{"compound": "orthorhombic-I hafnium oxide", "experiment": "a = 5.06, b = 10.017, c = 5.228 Å (diffraction, on the paper's own axes); HfO2 (phase not stated): density 10 g/cm³", "method": "DFT (PBEsol)", "density [g/cm³]": 10.30, "mean distance to the nearest neighbour [Å]": 2.082, "lattice constant a [Å]": 5.135, "lattice constant b [Å]": 5.249, "lattice constant c [Å]": 10.07, "shortest distance from Hf to another atom [Å]": 2.041}
{"compound": "TaSn", "space_group": "P63mc", "method": "DFT (PBEsol)", "density [g/cm³]": 10.53, "mean distance to the nearest neighbour [Å]": 2.815, "lattice constant a [Å]": 4.264, "lattice constant c [Å]": 12.00, "mean distance from the Ta site to its 4 nearest neighbours [Å]": 2.804}
{"compound": "Ga1 N5 Sc4", "space_group": "#12", "method": "DFT (PBE)", "density [g/cm³]": 4.747, "mean distance to the nearest neighbour [Å]": 2.217, "lattice constant a [Å]": 10.45, "lattice constant b [Å]": 3.162, "lattice constant c [Å]": 7.726, "β of the conventional cell [°]": 118.8}
{"compound": "Ge1 In1 Sb1 Te4", "space_group": "#119", "experiment": "Ge1 In1 Sb1 Te4 (trigonal): density 6.4722 g/cm³ (X-ray density from lattice parameters)", "method": "DFT (PBEsol)", "density [g/cm³]": 6.463, "mean distance to the nearest neighbour [Å]": 2.952, "lattice constant a [Å]": 5.985, "lattice constant c [Å]": 11.76, "mean distance from the In site to its 6 nearest neighbours [Å]": 2.987}
{"compound": "Mg1 O4 Sn3", "space_group": "#123", "method": "rev-vdW-DF2", "density [g/cm³]": 5.552, "mean distance to the nearest neighbour [Å]": 2.212, "lattice constant a [Å]": 3.333, "lattice constant c [Å]": 11.97, "mean distance from the Mg site to its 2 nearest neighbours [Å]": 1.944}
{"compound": "Al1 B1 N1 P1", "space_group": "#156", "method": "rVV10", "density [g/cm³]": 2.698, "mean distance to the nearest neighbour [Å]": 1.924, "lattice constant a [Å]": 3.078, "lattice constant c [Å]": 12.42, "mean distance from the P site to its 3 nearest neighbours [Å]": 2.141}
{"compound": "WS3", "space_group": "P4/nmm", "method": "DFT (PBE)", "density [g/cm³]": 3.506, "mean distance to the nearest neighbour [Å]": 2.227, "lattice constant a [Å]": 6.368, "lattice constant c [Å]": 6.540, "mean distance from the S site to its first shell of neighbours [Å]": 2.287}
{"compound": "Ca1 La1", "space_group": "#123", "method": "DFT (PBEsol)", "density [g/cm³]": 4.005, "mean distance to the nearest neighbour [Å]": 3.613, "lattice constant a [Å]": 3.613, "lattice constant c [Å]": 5.683, "mean distance from the La site to its 12 nearest neighbours [Å]": 3.752}
{"compound": "As2 Ca1 Cd2", "space_group": "#164", "experiment": "density 5.74 g/cm³ (CaAl2Si2 type, X-ray density, X-ray diffraction), a = 4.391, c = 7.184 Å", "method": "DFT (PBEsol)", "density [g/cm³]": 5.844, "mean distance to the nearest neighbour [Å]": 2.762, "lattice constant a [Å]": 4.379, "lattice constant c [Å]": 7.095, "mean distance from the Ca site to its 6 nearest neighbours [Å]": 3.027}
{"compound": "Pb2CuIn", "space_group": "P4/mmm", "method": "DFT (PBEsol)", "density [g/cm³]": 10.25, "mean distance to the nearest neighbour [Å]": 3.191, "lattice constant a [Å]": 4.741, "lattice constant c [Å]": 4.273, "mean distance from the Pb site to its 12 nearest neighbours [Å]": 3.245}
{"compound": "cubic PbTiO3", "space_group": "Pm-3m", "experiment": "a = 3.97 Å (cubic); PbTiO3 (P4mm): density 7.9 g/cm³ (single crystal)", "method": "DFT (PBEsol)", "density [g/cm³]": 8.354, "mean distance to the nearest neighbour [Å]": 2.122, "lattice constant a [Å]": 3.920, "mean distance from the Pb site to its 12 nearest neighbours [Å]": 2.772}
{"compound": "As2 In5 P3", "space_group": "#119", "method": "DFT (PBE)", "density [g/cm³]": 4.900, "mean distance to the nearest neighbour [Å]": 2.608, "lattice constant a [Å]": 4.281, "lattice constant c [Å]": 30.21, "mean distance from the In site to its 4 nearest neighbours [Å]": 2.620}
{"compound": "ZrSnSi2O8", "space_group": "Pm", "method": "DFT (PBEsol)", "density [g/cm³]": 3.217, "mean distance to the nearest neighbour [Å]": 1.748, "lattice constant a [Å]": 4.155, "lattice constant b [Å]": 5.898, "lattice constant c [Å]": 8.300, "β of the conventional cell [°]": 90.49}
{"compound": "Ba1 F2 I2 Sr1", "space_group": "#166", "method": "DFT (PBEsol)", "density [g/cm³]": 4.527, "mean distance to the nearest neighbour [Å]": 2.949, "lattice constant a [Å]": 4.261, "lattice constant c [Å]": 36.16, "mean distance from the I site to its 7 nearest neighbours [Å]": 3.643}
{"compound": "Al1 Ga2 O6 Sc1", "space_group": "#123", "method": "DFT (PBEsol)", "density [g/cm³]": 4.482, "mean distance to the nearest neighbour [Å]": 1.991, "lattice constant a [Å]": 3.823, "lattice constant c [Å]": 7.793, "mean distance from the Ga site to its 12 nearest neighbours [Å]": 2.733}
{"compound": "tausonite (strontium titanate)", "experiment": "density 5.122 g/cm³ (293 K), a = 3.91 Å (single crystal, 298 K, (110)-oriented substrate, X-ray diffraction)", "method": "DFT (PBE)", "density [g/cm³]": 4.988, "mean distance to the nearest neighbour [Å]": 2.132, "lattice constant a [Å]": 3.938, "shortest distance from Ti to another atom [Å]": 1.969}
{"compound": "Ca1 O6 Sn2 Sr1", "space_group": "#225", "method": "DFT (r2SCAN)", "density [g/cm³]": 5.782, "mean distance to the nearest neighbour [Å]": 2.190, "lattice constant a [Å]": 8.091, "mean distance from the Ca site to its 12 nearest neighbours [Å]": 2.861}
{"compound": "Ge1 O2 Zn1", "space_group": "#156", "method": "DFT (PBEsol)", "density [g/cm³]": 4.946, "mean distance to the nearest neighbour [Å]": 1.985, "lattice constant a [Å]": 3.221, "lattice constant c [Å]": 19.06, "mean distance from the Ge site to its 4 nearest neighbours [Å]": 2.285}
{"compound": "cubic cesium tin bromide", "system": "uniaxial strain ∥ [110]: -1%", "method": "DFT (PBE)", "density [g/cm³]": 3.963, "mean distance to the nearest neighbour [Å]": 3.189, "shortest distance from Cs to its first shell of neighbours [Å]": 4.137, "longest distance from Cs to its first shell of neighbours [Å]": 4.207, "mean transverse strain [%]": 0.362}
{"compound": "cubic perovskite barium zirconate", "system": "(110) in-plane biaxial strain of +2.4%", "experiment": "unstrained BaZrO3 (cubic, Pm-3m): density 6.26 g/cm³ (theoretical (X-ray) density)", "method": "DFT (PBE)", "density [g/cm³]": 5.886, "mean distance to the nearest neighbour [Å]": 2.295, "shortest distance from Zr to its first shell of neighbours [Å]": 2.123, "longest distance from Zr to its first shell of neighbours [Å]": 2.165, "strain normal to the (110) plane [%]": -1.570}
{"compound": "Al2 Ca1 O6 Pb1", "space_group": "#123", "method": "DFT (PBE)", "density [g/cm³]": 6.046, "mean distance to the nearest neighbour [Å]": 2.045, "lattice constant a [Å]": 3.776, "lattice constant c [Å]": 7.652, "mean distance from the Ca site to its 12 nearest neighbours [Å]": 2.662}
{"compound": "NbTi2Mo3N6", "space_group": "P3m1", "method": "DFT (PBE)", "density [g/cm³]": 7.716, "mean distance to the nearest neighbour [Å]": 2.137, "lattice constant a [Å]": 2.999, "lattice constant c [Å]": 15.49, "mean distance from the Nb site to its 6 nearest neighbours [Å]": 2.208}
{"compound": "NaSb", "space_group": "Fm-3m", "experiment": "NaSb (P21/c): density 4.03 g/cm³ (X-ray)", "method": "DFT (r2SCAN)", "density [g/cm³]": 3.982, "mean distance to the nearest neighbour [Å]": 3.113, "lattice constant a [Å]": 6.227, "shortest distance from Na to another atom [Å]": 3.113}
{"compound": "B3 titanium carbide", "experiment": "TiC (face centered cubic, Fm-3m): density 4.92 g/cm³", "method": "DFT (PBEsol)", "density [g/cm³]": 3.867, "mean distance to the nearest neighbour [Å]": 2.029, "lattice constant a [Å]": 4.685, "mean distance from the Ti site to its 4 nearest neighbours [Å]": 2.029}
{"compound": "germanium (Ge)", "space_group": "#96", "experiment": "density 5880 kg/m³ (γ, tP12, metastable, decompressed from high pressure), a = 5.93, c = 6.98 Å (γ-Ge, tetragonal, decompressed from β-Ge)", "method": "DFT (PBEsol)", "density [g/cm³]": 5.878, "mean distance to the nearest neighbour [Å]": 2.490, "lattice constant a [Å]": 5.930, "lattice constant c [Å]": 7.002, "shortest distance from Ge to another atom [Å]": 2.490}
{"compound": "TaVN2", "space_group": "P-6m2", "method": "DFT (PBEsol)", "density [g/cm³]": 11.24, "mean distance to the nearest neighbour [Å]": 2.114, "lattice constant a [Å]": 2.840, "lattice constant c [Å]": 5.494, "mean distance from the V site to its 6 nearest neighbours [Å]": 2.088}
{"compound": "cesium peroxide (CsO)", "space_group": "#216", "system": "at p = 1 GPa", "experiment": "CsO (Immm) at ambient pressure: density 4.74 g/cm³ (powder, X-ray density)", "method": "DFT (PBE)", "density [g/cm³]": 3.666, "mean distance to the nearest neighbour [Å]": 2.798, "shortest distance from Cs to another atom [Å]": 2.798}
{"compound": "cubic perovskite strontium cobaltite", "system": "(001) in-plane biaxial strain of +0.5%", "experiment": "unstrained SrCoO3 (perovskite, Pm-3m): density 5.605 g/cm³ (from unit-cell volume)", "method": "DFT (PBEsol)", "density [g/cm³]": 5.947, "mean distance to the nearest neighbour [Å]": 2.047, "shortest distance from Sr to its first shell of neighbours [Å]": 2.674, "longest distance from Sr to its first shell of neighbours [Å]": 2.687, "strain normal to the (001) plane [%]": -0.505}
{"compound": "CuAuO2", "space_group": "R-3m", "method": "DFT (PBEsol)", "density [g/cm³]": 8.499, "mean distance to the nearest neighbour [Å]": 1.901, "lattice constant a [Å]": 3.497, "lattice constant c [Å]": 16.18, "mean distance from the Au site to its 6 nearest neighbours [Å]": 2.210}
{"compound": "C3 Ge2 Sn5", "space_group": "#156", "method": "DFT (PBE)", "density [g/cm³]": 6.035, "mean distance to the nearest neighbour [Å]": 2.380, "lattice constant a [Å]": 3.602, "lattice constant c [Å]": 18.98, "mean distance from the Sn site to its first shell of neighbours [Å]": 2.743}
{"compound": "C1 N2 Ta3", "space_group": "#194", "method": "DFT (PBEsol)", "density [g/cm³]": 14.78, "mean distance to the nearest neighbour [Å]": 2.226, "lattice constant a [Å]": 2.951, "lattice constant c [Å]": 17.37}
{"compound": "VN", "space_group": "P63/mmc", "system": "at 9 GPa", "experiment": "VN (Fm-3m) at ambient pressure: density 6.1 g/cm³ (given as specific gravity)", "method": "DFT (PBEsol)", "density [g/cm³]": 6.557, "mean distance to the nearest neighbour [Å]": 2.033, "shortest distance from V to another atom [Å]": 2.033}